* antifluorite Be2Si: r2SCAN atomic volume 12.3 Å³ per atom
* SrGaSbO (space group P3m1): r2SCAN atomic volume 23.6 Å³ per atom
* BaHg2As2 (space group I4/mmm, no. 139): r2SCAN atomic volume 26.4 Å³ per atom
* SrYPd4Ga2 (space group P-6m2, no. 187): PBEsol atomic volume 19.5 Å³ per atom
* CaAc2Te7 (space group Cmmm, no. 65): r2SCAN+rVV10 atomic volume 34.2 Å³ per atom
* SrCaInN (space group P4/nmm, no. 129): r2SCAN+rVV10 atomic volume 23.2 Å³ per atom
* Li5NCl2 (space group I-4m2, no. 119): r2SCAN+D4 atomic volume 13.8 Å³ per atom
* rock salt ZrC: PBEsol atomic volume 12.7 Å³ per atom [experimental value: volume 12.98 Å³/atom (298 K, diffraction)]
* La2Bi3Te3I9 (space group Cm): HSE06+D3 atomic volume 38.6 Å³ per atom
* Cu3SbSe4 (space group I-42m, no. 121): r2SCAN atomic volume 22.6 Å³ per atom [experimental value: volume 22.59 Å³/atom (diffraction)]
* Sr3TcN3 (space group Cmcm, no. 63): PBEsol atomic volume 18.1 Å³ per atom
* BaCrS3 (space group P63/mmc, no. 194): r2SCAN atomic volume 22.1 Å³ per atom
* In5Sn3Ta4S8 (space group P3m1, no. 156): r2SCAN+rVV10 atomic volume 21.7 Å³ per atom
* Sr2Re2O3N3 (space group R-3m): r2SCAN atomic volume 12.2 Å³ per atom
* Ti3CSb (space group Cmcm, no. 63): PBEsol atomic volume 14.9 Å³ per atom
* CaTiOF4 (space group P21/c, no. 14): r2SCAN atomic volume 14.1 Å³ per atom
* LiBi2 (space group P4/mmm, no. 123): r2SCAN+rVV10 atomic volume 26.9 Å³ per atom
* CaNiC (space group P42/mmc): r2SCAN atomic volume 15.8 Å³ per atom
* YSeI (space group Pmmn, no. 59): HSE06+D3 atomic volume 32.9 Å³ per atom
* ZrSe2S (space group P21/m, no. 11): HSE06+D3 atomic volume 21.3 Å³ per atom
* K2Mg(CO3)2 (space group R-3m, no. 166): r2SCAN atomic volume 12.0 Å³ per atom
* SrCd2Sb2 (space group P-3m1, no. 164): r2SCAN+rVV10 atomic volume 30.2 Å³ per atom [experimental value: volume 30.04 Å³/atom (diffraction)]
* TiTa2 (space group P-3m1, no. 164): r2SCAN atomic volume 17.7 Å³ per atom
* OsBe2 (space group Fd-3m, no. 227): PBEsol atomic volume 9.5 Å³ per atom